DFT results

When V2AlC (P63/mmc) is measured, the bulk modulus is 201 GPa (powder, synchrotron X-ray diffraction in diamond-anvil cell). When vanadium aluminum carbide MAX phase is calculated with r2SCAN, the B$_0$ is 186 GPa.

When tetragonal RuFeTaTi [No. 99] is calculated with r2SCAN, the lightness (L*) is 79, the a* is 1, the CIE b* is 2 and the chroma C* is 2.